DFT results

We ran SevenNet-l3i5 (machine-learned potential) on the point defect $\mathrm{V_{O}}^{0}$ (site 3 of 3) in orthorhombic silica (SiO$_{2}$) [Ima2, No. 46] (in the oxygen-rich limit, using a cell of 36 atoms) and found that its energy of formation is 5.45 eV.

We ran vdW-DF-C09 on a two-dimensional structure of monoclinic MoO$_{5}$Sn [P2$_{1}$/m, No. 11] (N = 2 layers) and found that its ionization potential is 8.09 eV.

When orthorhombic cadmium indium sulfide (CdIn$_{2}$S$_{4}$) [Ama2, No. 40] is calculated with PBE0, the calculated electronic band gap is 2.77 eV. Experimentally, CdIn2S4 (thiospinel, Fd-3m) has a band gap of 2.3 eV (powder, UV-vis/NIR diffuse reflectance).

We ran WC on a tetragonal Al$_{4}$PdZn(100) slab [I422, No. 97] (12.4 Å thick layer) (remark: doubtful) and found that its mean density of states in a window of roughly ±0.2 eV centred on E$_{F}$ is 0.397 states/eV per atom.

When an orthorhombic MgNi$_{2}$P(100) slab [Pnma, No. 62] (12.8 Å thick layer) is calculated with DFT (PBE), the calculated electronic band gap is 0.00 eV.

When a trigonal CSi$_{3}$(11$\bar{2}$0) slab [P3m1, No. 156] (6.8 Å thick layer) is calculated with optB88-vdW, the calculated minimum direct band gap is 0.614 eV.

When a two-dimensional structure of monoclinic S$_{5}$Se$_{3}$Sn$_{4}$ [Pm, No. 6] (N = 2 layers) is calculated with MACE-MPA-0+D3(BJ) (machine-learned potential), the cleavage energy E$_{cl}$ is 0.36 J/m2.

We ran DFT (PBE) on a δ-AuSn(10$\bar{1}$0) slab [P6$_{3}$/mmc, No. 194] (3.8 Å thick layer) and found that its mean nearest-neighbour distance is 2.795 Å, its slab thickness between the outermost nuclei is 1.940 Å and its shortest interatomic distance is 2.795 Å.